Computed values

Q: What does PBEsol give for BaO₈TiV₂ [C2/m, no. 12]?
A: The calculated smallest direct gap is 2.462 eV.

Q: What does GW (G₀W₀@PBE) give for Ca3NSb [Pm-3m] (at 4.5 GPa)?
A: The calculated smallest direct gap is 0.834 eV.

Q: What does PBE0 give for ordered Mg₀.₂₅Zn₀.₇₅O [Cmmm, no. 65] (-1.6% [100] uniaxial strain)?
A: The calculated smallest direct gap is 3.908 eV.
In experiments on Mg0.25Zn0.75O (alloy, P63mc), the band gap is 3.83 eV (film, optical absorption).

Task: estimate the GW (G₀W₀@HSE06) result for N₄Zr₃ [R3̄m, no. 166] ((0001) in-plane biaxial strain of +1.6%).
Answer: calculated smallest direct gap 1.737 eV
Experimentally, unstrained N4Zr3 (cubic Th3P4 type, I-43d) has a band gap of 1.6 eV (direct; spectroscopy combined with theory, soft X-ray spectroscopy).